crystal & symmetry & system & functional & remark & result & experimental value \\
\hline
TaWCN(11$\bar{2}$0) slab & P$\bar{6}$m2, No. 187 & thickness t = 7.3 Å & r2SCAN+SOC & - & work function Φ 4.63 eV & - \\
InGaAlAs$_{3}$ & C2, No. 5 & neutral Ga antisite on the As site (GaAs) (next to 2 Al, 1 Ga and 1 In), 36-atom host supercell & PBEsol & doubtful: the moment doesn't fit the electron count, so bands are partly filled on this k-mesh & total spin moment per cell 0.667 Bohr magnetons; maximum local spin moment 0.084 Bohr magnetons & - \\
SrScCuTe$_{3}$(110) slab & Cmcm, No. 63 & thickness t = 12.1 Å & r2SCAN & - & surface formation energy 0.52 J/m^2 & - \\
CoGe & R-3m & - & mBEEF & - & magnetic moment 0.46 μB per atom & - \\
La2InGa & Fm-3m & (110) surface, 16.2 Å film & r2SCAN & - & surface formation energy 0.85 J/m^2 & - \\
SrZn$_{11}$ & I4$_{1}$/amd, No. 141 & Au substituting for Zn (AuZn) (site 1 of 3), on 1 of 22 sublattice sites & r2SCAN+SOC & doubtful: it includes the strain energy of another functional's geometry & substitution energy -0.67 eV & - \\
Nb$_{3}$N$_{2}$ & R$\bar{3}$c, No. 167 & - & HISS & - & average DOS within approximately ±0.2 eV of the Fermi level 0.383 states/eV per atom & - \\
alpha-Pt$_{2}$Si & - & Sb substituting for Pt (SbPt), on 1 of 16 sublattice sites & mBEEF & doubtful: it includes the strain energy of another functional's geometry & substitution energy 3.84 eV & - \\
Li3ClI2 & Imm2 & neutral I vacancy, 30-atom cell, from the pure elements & PBEsol & - & E$_{f}$ 3.74 eV & - \\
Hf$_{5}$Mo$_{5}$Ge$_{6}$ & P321, No. 150 & Si substituting for Ge (SiGe) (next to 2 Ge, 5 Hf and 4 Mo), on 1 of 12 sublattice sites & HSE06 & doubtful: it includes the strain energy of another functional's geometry & substitution energy -0.43 eV & - \\
SiTe & R$\bar{3}$m, No. 166 & - & r2SCAN & - & average DOS within approximately ±0.2 eV of the Fermi level 0.098 states/eV per atom & - \\
ferroelectric LiNbO3 & R3c & La substituting for Nb, 1 in 8 & LDA & - & total spin moment per cell 2 Bohr magnetons; maximum local spin moment 0.449 Bohr magnetons & - \\
TiVWMn & F-43m & (110) surface, 8.5 Å film & r2SCAN & - & average nearest-neighbour interatomic distance 2.504 Å; separation of the film's two opposite outermost atomic planes 6.514 Å; shortest interatomic distance 2.443 Å & - \\
AgZn$_{2}$Ga & R3m, No. 160 & - & MACE-MPA-0 (machine-learned potential) & - & Voigt–Reuss–Hill shear modulus 12.79 GPa; Young's modulus (Voigt–Reuss–Hill average) 35.92 GPa; C$_{11}$ 74.98 GPa; C$_{12}$ 52.80 GPa; C$_{13}$ 52.57 GPa; C$_{33}$ 101.2 GPa & - \\
CuAlCl$_{4}$ & I$\bar{4}$, No. 82 & - & r2SCAN+D3(BJ) & doubtful: it relaxed to a cell whose proportions differ from the given one's by over 8% & calculated widest band gap in the vicinity of the Fermi level 3.266 eV; calculated energy of the lowest unoccupied state relative to the highest occupied state 3.266 eV & CuAlCl4 (P-42c): optical gap = 4.3 eV (powder, diffuse reflectance edge) \\
Sc$_{2}$SnN & P6$_{3}$/mmc, No. 194 & neutral native Sn interstitial (Sn$_{i}$), vs. pure elements, 32 atoms/cell & PBEsol & - & E$_{f}$ 6.38 eV & - \\
InNiBi & F$\bar{4}$3m, No. 216 & Pt substituting for Ni (PtNi), on 1 of 8 sublattice sites & r2SCAN & - & average DOS within approximately ±0.4 eV of the Fermi level 0.426 states/eV per atom & - \\
HfZrCSi(110) slab & P4/mmm, No. 123 & thickness t = 10.0 Å & HSE06 & doubtful: it includes the strain energy of another functional's geometry & surface formation energy 0.95 J/m^2 & - \\
Mg$_{3}$Y$_{2}$CuAu & Amm2, No. 38 & - & PBEsol & - & formation enthalpy -0.33 eV/atom & - \\
RhIn$_{5}$ & I4/mcm, No. 140 & Sn substituting for In (SnIn) (10-fold site), on 1 of 20 sublattice sites & HSE12 & doubtful & average DOS within approximately ±0.4 eV of the Fermi level 0.327 states/eV per atom & - \\
Zr$_{4}$In$_{2}$N(001) slab & I4$_{1}$/amd, No. 141 & thickness t = 13.8 Å & PBEsol & - & average DOS within approximately ±0.2 eV of the Fermi level 0.676 states/eV per atom & - \\
Ru$_{2}$CoNiAl$_{4}$ & P4/mmm, No. 123 & neutral Ru-site vacancy (VRu) (site 2 of 2), vs. pure elements, 32 atoms/cell & HSE06 & doubtful: it includes the strain energy of another functional's geometry & E$_{f}$ 2.11 eV & - \\
Sn4PtS10 & P-3m1 & neutral Sn vacancy (site 1 of 2), 45-atom cell & r2SCAN+D3(BJ) & - & mean outward NN displacement Δr around the defect 0.058 Å; maximum atomic displacement in the host lattice 0.943 Å & - \\
Pt$_{5}$Pd$_{3}$ & P4/mmm, No. 123 & - & PBEsol & - & volume 14.8 Å³/atom & - \\
Fe$_{2}$RhAu & - & film with its surfaces parallel to the (100) planes, ~8 Å thick ({110} of the parent tetragonal lattice), outermost Au replaced by Ag & TM & - & magnetic moment 1.73 μB per atom & - \\
ordered HfS$_{1.5}$Te$_{0.5}$ & - & neutral Te antisite on the S site (TeS) (site 3 of 3) in a sheet, vs. pure elements, 36 atoms/cell & optB88-vdW & doubtful: it includes the strain energy of another functional's geometry & E$_{f}$ 1.45 eV & - \\
CaCu$_{2}$S$_{2}$(11$\bar{2}$0) slab & P$\bar{3}$m1, No. 164 & thickness t = 7.7 Å & EV93 & - & EA 2.28 eV & - \\
YZn$_{2}$Al$_{2}$ & I4/mmm, No. 139 & - & r2SCAN & - & average DOS within approximately ±0.4 eV of the Fermi level 0.261 states/eV per atom & - \\
wurtzite-derived Zn$_{2}$PN$_{3}$ & - & Se substituting for P (SeP), on 1 of 6 sublattice sites & HSE06 & - & calculated widest band gap in the vicinity of the Fermi level 1.658 eV; calculated energy of the lowest unoccupied state relative to the highest occupied state 1.658 eV; total spin moment per cell 1 Bohr magnetons; maximum local spin moment 0.400 Bohr magnetons & undoped Zn2PN3 (Cmc21): band gap = 4.2 eV (powder, N K-edge X-ray emission and absorption spectroscopy) \\
ordered In$_{0.2}$Al$_{0.8}$As$_{0.2}$Sb$_{0.8}$ & Imm2, No. 44 & - & HSE06 & - & volume 29.0 Å³/atom & - \\
TaWMo$_{2}$ & Immm, No. 71 & - & EAM (force field) & - & Voigt–Reuss–Hill shear modulus 114.9 GPa; Young's modulus (Voigt–Reuss–Hill average) 300.2 GPa; Poisson's ratio from the Hill-averaged bulk and shear moduli 0.306; speed of sound (longitudinal, polycrystalline) 5.378 km/s; transverse acoustic velocity v$_{T}$ in polycrystalline form 2.841 km/s; elastic Debye temperature θ$_{D}$ 373.4 K & - \\
ordered K$_{0.5}$Na$_{0.5}$CdSb & P$\bar{3}$m1, No. 164 & - & PBEsol & - & average DOS within approximately ±0.4 eV of the Fermi level 0.117 states/eV per atom & - \\